| formula | space group | system | lab value | method | result |
|---|---|---|---|---|---|
| LiNa2SbSe3 | P212121 | - | - | r2SCAN+rVV10 | magnetic moment 0.00 Bohr magnetons per atom |
| zavaritskite (BiOF) | P4/nmm | - | - | r2SCAN+rVV10 | pressure derivative of the average refractive index (dn/dP) 2.49 10⁻³ per GPa; maximum stress-optic constant C 8.22 per TPa; maximum acousto-optic figure of merit M_2 for longitudinal waves 9.40 10⁻¹⁵ s³/kg |
| ZrSrN2 | P4/nmm | - | - | r2SCAN+rVV10 | magnetic moment 0.00 Bohr magnetons per atom |
| Mg3(BO3)F3 | P63/m | - | - | r2SCAN | calculated band gap 6.42 eV |
| Al3MoSc3Ge2 | P-62m | - | - | PBEsol | E_f -0.55 eV per atom |
| BaCaCl8 | P-1 | - | - | r2SCAN+rVV10 | E_f -1.77 eV per atom |
| Pd2MgLi3Si2 | R3m | - | - | r2SCAN | transparency bandwidth above the lowest plasmon energy 0.00 eV; width of the hyperbolic energy window 0.00 eV; chroma √(a*² + b*²) 75; CIE 1976 lightness (L*) 88; a* -5; b* value 74 |
| stibiocolumbite (NbSbO4) | - | - | band gap 3.1 eV (powder), band gap 3.1 eV (powder, diffuse reflectance) | HSE06 | calculated E_g^dir 3.73 eV; calculated E_g^SOC 3.64 eV |
| CrGaO3 | R3c | transition: Curie | - | r2SCAN+U+rVV10 fit to orders, Monte Carlo | T_C (energy-mapping method) 55 K |
| VTiB2P | R3m | - | - | r2SCAN | cell volume per atom 10.6 Å³/atom |
| LuSF | P213 | - | LuSF (R-3m): volume 18.72 Å³/atom (diffraction) | r2SCAN | cell volume per atom 17.8 Å³/atom |
| Bi4ThTe | P4/nmm | - | - | r2SCAN, for the best-conducting or the mean polarisation | E_pl of the lowest plasmon mode (best-conducting or average polarization) 15.53 eV |
| Sc2Tl2C | P-3m1 | - | - | PBEsol | logarithmic average phonon frequency ω_log 16.5 meV; product λ⟨ω²⟩ of EPC constant and mean square phonon frequency 286 meV² |
| CsNaTiO3 | Cmcm | - | - | r2SCAN+rVV10 | calculated E_g^dir 3.99 eV |
| SnCu2Li | P63/mmc | - | - | PBE | calculated band gap 0.00 eV |
| CdAgLaP2 | P3m1 | - | - | r2SCAN, of the electrons alone, at long wavelengths | birefringence 0.040; real part of the refractive index 3.650 |
| Be2NaAs2 | Pnma | - | - | r2SCAN+rVV10 | crystallographic density D_x 3.83 g/cm3; energy above the lowest-energy combination of other phases 92 meV/atom; crystal binding energy relative to isolated atoms 3.32 eV per atom; DOS at the Fermi level 0.27 per eV per atom |
| Ti3W2NiSi3 | Amm2 | - | - | r2SCAN | crystallographic density D_x 8.42 g/cm3; energy above the lowest-energy combination of other phases 9 meV/atom; crystal binding energy relative to isolated atoms 6.07 eV per atom; DOS at the Fermi level 0.35 per eV per atom |
| CaB2C6 | P6/mmm | - | - | r2SCAN+rVV10 | cell volume per atom 11.4 Å³/atom |
| SrCsPS4 | Pnma | - | - | r2SCAN+rVV10 | crystallographic density D_x 3.24 g/cm3; energy above the lowest-energy combination of other phases -51 meV/atom; crystal binding energy relative to isolated atoms 4.07 eV per atom |
| BiSBr | Pnma | - | BiSBr (Pnma): smallest direct gap 2.03 eV (film, photothermal deflection spectroscopy) | HSE06 | calculated E_g^dir 2.47 eV |
| Be4OsSi | P-6m2 | - | - | r2SCAN | magnetic moment 0.00 Bohr magnetons per atom |
| La3RhIr2Sn3 | P-62m | - | - | r2SCAN | crystallographic density D_x 10.09 g/cm3; energy above the lowest-energy combination of other phases 0 meV/atom; crystal binding energy relative to isolated atoms 5.46 eV per atom; DOS at the Fermi level 0.73 per eV per atom |
| TiGe2SiO8 | C2 | - | - | r2SCAN+rVV10 | magnetic moment 0.00 Bohr magnetons per atom |